Computed values

At the HSE06 level, TiGeAs (I4mm) shows a θD from the mean sound velocity of 532.9 K.
At the r2SCAN level, monoclinic RbTlHgS₂ (P2/c, No. 13) shows a ΔEf of -0.67 eV per atom.
According to HSE06, cubic BaSrAuP (F4̄3m, No. 216) has a lowest zone-center optical phonon frequency (negative if imaginary) of 68.21 cm^-1.
According to LDA, cubic Y₆SnSiC₂ (Fm3̄m, No. 225) has a V/N of 21.4 Å³/atom.
At the WC level, Lu2SiO5 (C2/c) shows a theoretical Eg^dir of 4.636 eV. In experiments on Lu2SiO5 (monoclinic C2/c), the optical gap is 6.22 eV (single crystal, 298 K, Ce-doped, (001) plate, linear extrapolation of absorption edge, optical transmission).
At the r²SCAN+rVV10 level, BaAl2 (Fd-3m) shows a ΔEf of -0.26 eV per atom.
At the r²SCAN+rVV10 level, trigonal ZrHf₂S₃Se₃ (P3m1, No. 156) shows a theoretical band gap Eg of 0.91 eV.
According to rVV10, monoclinic ZnN₂F₂ (C2/m, No. 12) has an electron effective mass of 0.78 m0.
According to HSE06, wurtzite CdO (P63mc) (+1.5% biaxial strain in the (10-10) plane) has a theoretical Eg^dir of 1.069 eV, a strain energy Es of 2.213 meV/atom and an average in-plane stress (σxx + σyy)/2 (tensile > 0) of 1.458 GPa. When unstrained CdO (Fm-3m) is measured, the smallest direct gap is 2.2 eV.
At the PBEsol level, Mg5CdS2Se4 (P1) shows a directional harmonic mean hole mass ⟨1/mh*⟩⁻¹ of 0.504 m0, an arithmetic mean of the Voigt and Reuss shear moduli of 15.93 GPa, a Young's modulus E in the Hill approximation of 43.30 GPa, a Poisson's ratio (Voigt–Reuss–Hill average) of 0.359 and a polycrystalline longitudinal sound velocity of 4.639 km/s.
At the MACE-MPA-0 (machine-learned potential) level, monoclinic GeSn₂Si (Cm, No. 8) shows a V/N of 29.9 Å³/atom.
At the WC level, tetragonal TiCo₂Pt (P4/mmm, No. 123) (-2.25% biaxial strain in the (001) plane) shows a near-Fermi-level density of states (DOS, window half-width ≈ 0.2 eV) of 0.850 states/eV per atom, a Fermi-surface average of vF of 2.441 10⁵ m/s, a spin polarization near the Fermi level of -73.28 % and a largest atomic spin magnetic moment of 1.114 μB.
At the SevenNet-l3i5 (machine-learned potential) level, trigonal BaIrSiO₆ (P312, No. 149) (+1% uniaxial strain along [11-20]) shows a lowest zone-center optical phonon frequency (negative if imaginary) of 83.90 cm^-1.
According to mBJ, monoclinic SnPb₂SiO₈ (C2/m, No. 12) has a theoretical Eg^dir of 1.290 eV.
According to r2SCAN, tetragonal ZrVC (I4̄2d, No. 122) has a ΔEf of -0.49 eV per atom.
According to HSE06, monoclinic ScWN₃ (Pm, No. 6) has a theoretical Eg^dir of 1.411 eV and a directional harmonic mean hole mass ⟨1/mh*⟩⁻¹ of 0.377 m0.
At the HSE06 level, tetragonal Zr₃Pt₄P₄ (I4̄2m, No. 121) shows a theoretical Eg^dir of 1.262 eV.
According to PBEsol, hexagonal YCuP (P6̄m2, No. 187) has a lowest zone-center optical phonon frequency (negative if imaginary) of 144.7 cm^-1, a phonon-limited basal-plane resistivity at 300 K of 25.52 μΩ·cm, a 300 K lattice-scattering resistivity along c of 34.63 μΩ·cm, a λe-ph of 0.381 and a conduction-electron mean free path at 300 K of 5.372 nm.
At the PBEsol level, orthorhombic In₃GaSe₄ (Cmcm, No. 63) shows a lowest zone-center optical phonon frequency (negative if imaginary) of -48.09 cm^-1.
According to LDA, rhombohedral La₃Zn₃SiGe₂ (R32, No. 155) has a V/N of 21.7 Å³/atom.
At the r2SCAN level, triclinic Ba₄BiSb₃O₁₀ (P1, No. 1) shows an ε∞ (isotropic average) of 4.564 and a long-wavelength index of refraction (isotropic average) of 2.136.
At the LDA level, rhombohedral MgCd₃SeTe₃ (R3m, No. 160) shows a V/N of 31.4 Å³/atom.
According to PBEsol, hexagonal-diamond Ge (P63/mmc) (-2% uniaxial strain along [1-100]) has a V/N of 22.7 Å³/atom. Experiment gives unstrained Ge (Fd-3m) a volume of 22.64 Å³/atom (298 K, diffraction).
At the r2SCAN level, hexagonal Hf₂PbC (P6₃/mmc, No. 194) (+1.5% biaxial strain in the (0001) plane, other dimensions held) shows a near-Fermi-level density of states (DOS, window half-width ≈ 0.2 eV) of 0.370 states/eV per atom, a strain energy Es of 8.357 meV/atom and an average in-plane stress (σxx + σyy)/2 (tensile > 0) of 4.830 GPa.